K2NaMoF6 (Fm-3m): calculated and measured properties

Density: calculated: PBE 3.2 g/cm³; r2SCAN 3.39 g/cm³; r2SCAN+U 3.37 g/cm³ | expt.: 3.2 g/cm³ (elpasolite, powder)
Lattice constant a: calculated: PBE 8.642 Å | expt.: 8.5 Å (elpasolite, powder diffraction); 8.501 Å (diffraction)
Volume: calculated: PET-OMat-S (machine-learned potential) 16.41 Å³/atom; r2SCAN 15.25 Å³/atom; r2SCAN+U 15.34 Å³/atom; PBE 16.16 Å³/atom | expt.: 15.36 Å³/atom (diffraction)